Calculations on Mo₂TiS₅Se (Cm, no. 8) with r2SCAN+rVV10 yield a lowest optical phonon frequency at Γ (imaginary shown as negative) of 67.39 cm-1.

Calculations on PdAlO₂ (R3̄m, no. 166) with HSE12 yield a computed VBM–CBM gap of 0.00 eV.

Calculations on Ca2In2S5 (P-3m1) (+0.8% biaxial strain in the (0001) plane) with r2SCAN+D3(BJ) yield a lowest optical phonon frequency at Γ (imaginary shown as negative) of 31.99 cm-1.

Calculations on Cs₂HgGeS₄ (C2, no. 5) (in the Cs₂HgSnS₄ lattice) with r²SCAN yield a low-frequency dielectric constant of 10.0.

With PET-OMat-S (machine-learned potential), we obtain for AuNi₂In (I4̄m2, no. 119) (remark: without LO-TO splitting) a highest Γ-point phonon frequency of 194 cm-1.

Calculations on Mg2ScZn (F-43m) with LDA yield a near-Fermi-level density of states (DOS, window half-width ≈ 0.2 eV) of 0.445 states/eV per atom and an average Fermi velocity of 5.735 10⁵ m/s.

Calculations on CuAuTe₂ (P3m1, no. 156) with r²SCAN yield a phonon contribution to the basal-plane electrical resistivity at 300 K of 37.05 uOhm cm, an e-ph resistivity at 300 K (I ∥ c) of 47.17 uOhm cm, a total EPC strength λ of 0.763 and an electronic mean free path at T = 300 K of 3.516 nm.

Calculations on ordered Hf₀.₇₅Ti₀.₂₅Sn₂ (P422, no. 89) with PET-OMat-S (machine-learned potential) yield a Debye temperature ΘD from the average sound velocity of 205.8 K.

Calculations on HfTiSi2O8 (I-4m2) with GGA-PBEsol (remark: without LO-TO splitting) yield a highest Γ-point phonon frequency of 1050 cm-1.

Calculations on Cu3In2Te2 (R-3m) with LDA (remark: doubtful: it includes the strain energy of another functional's geometry) yield a formation enthalpy of 0.12 eV per atom.

With rVV10, we obtain for BiSbSeTe₂ (P2/m, no. 10) (uniaxially strained by -0.75% along [010]) an E_strain of 0.310 meV/atom and a uniaxial tensile stress (negative in compression) of -0.407 GPa.

Calculations on NbMoW (Imma, no. 74) with HSE06 yield a computed VBM–CBM gap of 0.00 eV.

Calculations on ScGaCu₂O₄ (P3̄m1, no. 164) (1/1 superlattice) with r²SCAN (remark: doubtful) yield a directionally averaged hole effective mass (harmonic mean) of 2.304 m₀.

Calculations on In3Ga4P6As (R3m) (-3% biaxial strain in the (0001) plane) with HSE06 (remark: without LO-TO splitting) yield a highest Γ-point phonon frequency of 398 cm-1.

With PET-MAD-S 1.6 (machine-learned potential), we obtain for K₂LiSb (R3m, no. 160) a volume of 33.5 Å³ per atom.

Calculations on YScGaN₃ (P3m1, no. 156) (uniaxially strained by +1% along [11̄00]) with r²SCAN yield a computed VBM–CBM gap of 1.20 eV.

Calculations on NiAgCu3 (Imm2) (-3% biaxial strain in the (001) plane) with r²SCAN yield a first-shell Ag bond distance (max.) of 3.040 Å.

Calculations on Ni₂InAuSn₂ (P4̄m2, no. 115) (in the Cu₂InAuSn₂ lattice) with HISS (remark: without LO-TO splitting) yield a highest Γ-point phonon frequency of 182 cm-1.

Calculations on CdGa₄P₄Te (R3m, no. 160) with LDA yield a computed VBM–CBM gap of 0.00 eV.

Calculations on ScInAlN₃ (P3m1, no. 156) (uniaxially strained by -0.75% along [11̄00]) with GGA-PBEsol yield a volume of 10.7 Å³ per atom.

Calculations on Sn₂AsSe (R3̄m, no. 166) with optB86b-vdW yield a near-Fermi-level density of states (DOS, window half-width ≈ 0.2 eV) of 0.576 states/eV per atom and an average Fermi velocity of 6.622 10⁵ m/s.

With r2SCAN+SOC, we obtain for RePd₂ (Cmcm, no. 63) a volume of 14.6 Å³ per atom.

With r2SCAN+D3(BJ), we obtain for Sn2SSeTe2 (Pm) (remark: without LO-TO splitting) a highest Γ-point phonon frequency of 268 cm-1.

Experimentally, Cu3AsS4 (Pmn21) has a volume of 18.27 Å³/atom (diffraction). With GGA-PBEsol, we obtain for Cu₃AsS₄ (Pmn2₁, no. 31) a volume of 17.7 Å³ per atom.